Calculated properties

* Ti3P-type Nb3Si (P4_2/n, #86), nitrogen interstitial (N_i): r²SCAN binding energy of a single interstitial N atom 1.33 eV, ΔV_rel(N_i) 4.6 Å^3, change in total cell magnetisation on addition of one nitrogen atom 0.00 μ_B
* Cu2BeSiTe4 (I-42m, #121): HSE net magnetization 0.00 μ_B/atom
* Sc5In6 (Immm): GGA-PBEsol modulus of rigidity 32 GPa, Young modulus 84 GPa
* (010) CrB-type YGe surface: the study of adsorption in BEEF-vdW (on RPBE's structures) BEEF-vdW ensemble uncertainty in the O adsorption energy 0.39 eV
* NaLuTi2O6 (Pmc21), ion: H, by: interstitial, directions: 1: r²SCAN (on a learned potential's structures, which DFT didn't relax again where its forces were small, with any size correction from that potential's own relaxations) lowest energy barrier for long-range migration of interstitial H 0.508 eV
* Zr6Ni2N (C2/m, #12): GGA-PBEsol ΔHf -0.69 eV per atom
* HfZrN2 (R-3m): GGA-PBEsol volume per atom 11.6 Å^3/atom
* AgZnGaSe3 (I-42d, #122): HSE calculated VBM–CBM gap 1.53 eV
* Mn4Si7 (P-4c2, #116): HSE calculated minimum direct band gap 1.32 eV; vs experiment: Mn4Si7 (P-4c2): smallest direct gap 0.9 eV (film, optical absorption)
* lutetium orthovanadate (Cmcm, #63): a fit to the RPA's screening (on r²SCAN's bands) range-separation parameter μ 1.36 Å⁻¹
* kesterite AgCuZnSnSe4: derived from HSE06, and from the study of doping limits (r²SCAN+rVV10, against HSE06's band edges) energy span from the hole-doping limit to the electron-doping limit 0.52 eV
* Ba2Cu2ZrS5 (C2/m, #12): r²SCAN ρ 4.86 g/cm^3, energy above the lowest-energy combination of other phases -43 meV atom⁻¹, cohesive energy 4.90 eV per atom
* Sr4ZrN4 (P-1), (011) surface: r²SCAN VBM depth below vacuum 1.92 eV
* Cu16Cd8Sn7RuTe16S16 (Fmm2): r²SCAN+rVV10 ρ 5.67 g/cm^3, energy above the lowest-energy combination of other phases 83 meV atom⁻¹, cohesive energy 3.40 eV per atom
* (112) KNd2NbO6 surface (P2_1/c, #14): r²SCAN specific surface energy 0.95 J/m^2
* BiSbTe3 (P2/m, #10): rev-vdW-DF2 ρ 7.00 g/cm^3, energy above the lowest-energy combination of other phases 0 meV atom⁻¹